Simulation summary

When TiV2RuN2 (Imm2) is calculated with SevenNet-0 (machine-learned potential), the bulk modulus is 182 GPa.
When NSc2Ti (Immm) is calculated with hybrid DFT (HSE06), the density of states within about 0.2 eV of the Fermi level is 0.442 states/eV per atom and the mean Fermi velocity is 3.806 10⁵ m/s.
When HfRhCuSi2 (F222) is calculated with DFT (r2SCAN), the theoretical band gap is 0.00 eV.
We ran DFT (LDA) on CdPb2S3 (P-3m1) and found that its elastic Debye temperature is 236.0 K.
We ran PET-OMat-S (machine-learned potential) on CdN2Ta (P4/mmm) and found that its bulk modulus is 235 GPa.
When Fe5Hf (F-43m) is calculated with DFT (r2SCAN), the net moment is 1.95 μB per atom.
When SiSr (Pnma) is calculated with hybrid DFT (HSE06) (remark: doubtful: it includes the strain energy of another functional's geometry), the energy of formation is -0.48 eV per atom. Experimentally, SiSr (Cmcm) has a formation enthalpy of -0.5358 eV/atom (powder, 298 K, Knudsen effusion mass spectrometry and weight loss).
When δ-AuSn is calculated with DFT (PBEsol) (remark: doubtful: the k-mesh, or the interpolation on it, may be too coarse; without LO-TO splitting), the top optical phonon is 163 cm⁻¹.
When AlGa3La (I4mm) is calculated with WC, the volume is 20.5 Å³ per atom.
When Ga5LaRu (P4/mmm) is calculated with PET-OMAD-S (machine-learned potential), the shear modulus (Hill average) is 49.15 GPa, the Young's modulus (Hill average) is 124.3 GPa, the elastic constant C11 is 154.9 GPa, the elastic constant C12 is 38.25 GPa, the elastic constant C13 is 59.40 GPa and the elastic constant C33 is 170.6 GPa.
We ran SOGGA11 on BaN2Si (I-42d) (under biaxial strain of +2.4% in the (110) plane, other dimensions fixed) and found that its energy relative to the unstrained cell is 12.19 meV/atom and its mean in-plane stress, positive in tension is 5.819 GPa.
We ran HISS on In2Pd9Sn (P-3m1) and found that its bulk modulus is 160 GPa.
When cubic ZrO2 (Fm-3m) is calculated with PET-OMat-S (machine-learned potential) (remark: without LO-TO splitting), the top optical phonon is 545 cm⁻¹. Measurements on ZrO2 (monoclinic, P21/c) find a highest zone-centre phonon of 757 cm⁻¹ (highest Raman-active mode, Raman spectroscopy).
We ran hybrid DFT (HSE06) on AlIn2N3 (P-3m1) (under biaxial strain of +2.4% in the (0001) plane, other dimensions fixed) and found that its theoretical band gap is 1.76 eV.
When InNi3Se2Sn (R-3m) is calculated with PET-OMat-S (machine-learned potential), the lowest optical phonon at the zone centre (negative if imaginary) is 79.53 cm⁻¹.
When B4BiP2Sb (P-4m2) is calculated with MS0, the theoretical band gap is 0.59 eV.
We ran r2SCAN+rVV10 on CuTeTl (P4/nmm) and found that its volume is 25.7 Å³ per atom.
When Ga2SSe2 (I41md) is calculated with DFT (PBEsol), the mean electronic relative permittivity is 5.809, the long-wavelength refractive index (mean over directions) is 2.410 and the birefringence (extraordinary less ordinary index) is -0.075.
We ran DFT (PBEsol) on SrCa2F6 (P-31m) (+1.6% biaxial strain in the (0001) plane) and found that its energy relative to the unstrained cell is 1.826 meV/atom and its mean in-plane stress, positive in tension is 1.115 GPa.
When Al2GaGeLa2 (P-6m2) (+0.5% biaxial strain parallel to (0001)) is calculated with SevenNet-0 (machine-learned potential) (remark: without LO-TO splitting), the top optical phonon is 291 cm⁻¹.
We ran PET-OMat-S (machine-learned potential) on CuSe2V (P63mc) and found that its energy of formation is -0.43 eV per atom.
We ran PBEsol+DMFT on ScSiV (P4/nmm) and found that its theoretical band gap is 0.00 eV.
When CMgN2 (R-3m) (+1% biaxial strain parallel to (0001)) is calculated with WC, the volume is 11.0 Å³ per atom.
We ran hybrid DFT (HSE06) on AgLu2Pd (P4/mmm) ([110] axis strained by +1.5%, remaining dimensions unchanged) (remark: doubtful) and found that its density of states within about 0.2 eV of the Fermi level is 0.515 states/eV per atom and its mean Fermi velocity is 7.301 10⁵ m/s.